First-principles data

At the PBE+U level, LuVB2O6 (space group R-3, rhombohedral) shows a net magnetization of 0.20 μB per atom.
According to DFT-PBE, Co4Cu3Al7 (space group P3m1, trigonal) (-1.6% axial strain in the [11-20] direction) has a net magnetization of 0.23 μB per atom.
According to DFT-PBE, GdPt2AgZn2 (space group Imm2, orthorhombic) (biaxially strained by +2.4% in the (001) plane) has a net magnetization of 1.18 μB per atom.
According to DFT-PBEsol, Heusler TiCo2Sn (space group Fm-3m, cubic) has a net magnetization of 0.50 μB per atom. Measurements on TiCo2Sn (Fm-3m) find a saturation moment per atom of 0.48 μB.
According to SCAN, fct iron platinum has a net magnetization of 1.74 μB per atom. When FePt (P4/mmm) is measured, the net moment is 1.7 μB/atom.
According to LDA (VWN), a sheet of HfVS4 has a net magnetization of 0.12 μB per atom.
At the DFT-PBEsol level, NdBC (space group I4mm, tetragonal) shows a net magnetization of 0.96 μB per atom.
At the PBE+U level, Fe2HgN2O8 (space group Fddd, orthorhombic) shows a net magnetization of 0.00 μB per atom.
At the DFT-PBE level, KErH2 (space group P-3m1) shows a net magnetization of 0.57 μB per atom.
At the DFT-PBE level, NdLaAl2Si2 (space group Imm2, orthorhombic) shows a net magnetization of 0.59 μB per atom.
At the DFT-PBE level, MgNiFe4O8 (space group R3m) (at 6 GPa) shows a net magnetization of 0.82 μB per atom. When MgNiFe4O8 (alloy, Fd-3m) is measured, the saturation moment per atom is 0.2132 μB (nanostructure, 5 K, SQUID saturation magnetization).
According to DFT-r2SCAN, Ag2Mn2B2O7 (space group P-31c, trigonal) has a net magnetization of 0.61 μB per atom.
At the WC level, NiPt (space group R-3m, rhombohedral) (at the lattice parameters of NiCu) shows a net magnetization of 0.35 μB per atom. Measurements on unstrained NiPt (disordered, Fm-3m) find a saturation moment per atom of 0.25 μB (disordered, vibrating sample magnetometer).
At the PBE+U level, NaVGe3O8 (space group P-1) shows a net magnetization of 0.00 μB per atom.
At the DFT (LDA) level, NiFe (space group I41/amd) shows a net magnetization of 1.59 μB per atom. In experiments on Fe0.5Ni0.5 (alloy, Fm-3m), the saturation moment per atom is 1.69 μB (experimental value quoted from Swartzendruber et al.).
According to DFT-PBE, PdNiAuAg (space group Cm, monoclinic) has a net magnetization of 0.13 μB per atom.
At the DFT-r2SCAN level, MnCoSb2As2 (space group Pm, monoclinic) (16 GPa) shows a net magnetization of 0.31 μB per atom.
At the AM05 level, BaMnSb2 (space group I4/mmm, tetragonal) (+1.5% axial strain in the [110] direction) shows a net magnetization of 0.00 μB per atom.
According to DFT-PBE, RuRhCo (space group Imm2, orthorhombic) has a net magnetization of 0.27 μB per atom.
According to DFT-PBEsol, CoNiSi2 (space group Pmm2, orthorhombic) ([001]–[010] shear strain: +4.5%) has a net magnetization of 0.06 μB per atom.
According to revTPSS, cubic perovskite BaRuO3 (space group Pm-3m) has a net magnetization of 0.39 μB per atom. Experimentally, it has a saturation moment per atom of 0.16 μB (3C cubic perovskite).
At the DFT-PBE level, RuNbO4 (space group Cmmm, orthorhombic) (biaxially strained by -1.2% in the (001) plane) shows a net magnetization of 0.14 μB per atom.
According to DFT-r2SCAN, NaNi2SbO4 (space group P4/nmm) has a net magnetization of 0.38 μB per atom.
At the PBE+U level, RbNaFeO2 (space group C2/c) shows a net magnetization of 0.00 μB per atom.
At the DFT-PBE level, NiMnSb (space group I-4m2, tetragonal) (at the lattice parameters of AuMnSb) shows a net magnetization of 0.00 μB per atom. Experiment gives unstrained NiMnSb (C1_b half-Heusler, F-43m) a saturation moment per atom of 1.33 μB.
According to DFT-PBEsol, ThFe4Al8 (space group I4/mmm, tetragonal) (-0.75% axial strain in the [110] direction) has a net magnetization of 0.39 μB per atom.
At the r2SCAN+rVV10 level, MnZnS2 (space group Cm) (+0.5% biaxial strain in the (001) plane) shows a net magnetization of 0.00 μB per atom.
According to DFT-PBE, CoSe (space group Cmcm) (+2% biaxial strain in the (001) plane) has a net magnetization of 0.00 μB per atom.
At the DFT-PBEsol level, Fe3PtNi4 (space group R-3m) shows a net magnetization of 1.35 μB per atom.
According to PBE+U, MnGeVO4 (space group I2_12_12_1, orthorhombic) has a net magnetization of 0.00 μB per atom.
At the DFT-r2SCAN level, Ba2NiCrO6 (space group P4/mmm, tetragonal) shows a net magnetization of 0.20 μB per atom.
According to WC, Sr3HfMoO7 (space group I4mm, tetragonal) has a net magnetization of 0.00 μB per atom.